Formula & Space group & System & Method & Remark & Result & lab value \\
\hline
tetragonal ZrO$_{2}$ & - & - & PBE & - & atomic volume 11.6 Å^3/atom & volume = 11.13 Å³/atom (diffraction) \\
costibite CoSbS & Pmn21 & at 5 GPa & PBEsol & - & d$_{max}$ from S to its first coordination shell 2.522 angstrom; ΔV/V$_{0}$ -3.429 % & - \\
CaZrRh$_{2}$In$_{10}$ & Pmmm, #47 & - & PET-MAD-S 1.6 (machine-learned potential) & without LO-TO splitting & highest Γ-point phonon frequency 205 cm-1 & - \\
SbI$_{3}$ & P6$_{3}$, #173 & - & r²SCAN+D3(BJ) & - & min. optical phonon freq. at Γ (imag. as negative) 36.02 cm-1 & - \\
Zn4TeSe3 & P-43m & - & PBEsol & without LO-TO splitting & highest Γ-point phonon frequency 205 cm-1 & - \\
IrNi$_{3}$Si$_{8}$ & R$\bar{3}$m, #166 & +2.4% (0001) biaxial strain, out-of-plane dimension fixed & rev-vdW-DF2 & - & average DOS within approximately ±0.4 eV of the Fermi level 0.290 states/eV per atom & - \\
BiSb$_{3}$Se$_{6}$ & - & sheet, biaxially strained in plane by +0.75% & HSE06@PBE & - & calculated band-gap energy 0.96 eV & - \\
Ti4VN5 & R-3m & - & PET-OMat-S (machine-learned potential) & - & atomic volume 9.4 Å^3/atom & - \\
Ti$_{6}$Fe$_{7}$Ga$_{8}$Al$_{8}$ & Fm$\bar{3}$m, #225 & - & PBE & - & a 11.89 angstrom & - \\
Zn$_{5}$S$_{4}$Se & I$\bar{4}$m2, #119 & biaxially strained by +1.2% in the (001) plane & r2SCAN & - & atomic volume 20.3 Å^3/atom & - \\
Y$_{2}$Te$_{2}$Se & - & sheet & HSE06 & - & calculated band-gap energy 1.41 eV & - \\
HfZr$_{2}$NbS$_{8}$ & Pmm2, #25 & - & AM05 & doubtful & average DOS within approximately ±0.4 eV of the Fermi level 0.328 states/eV per atom & - \\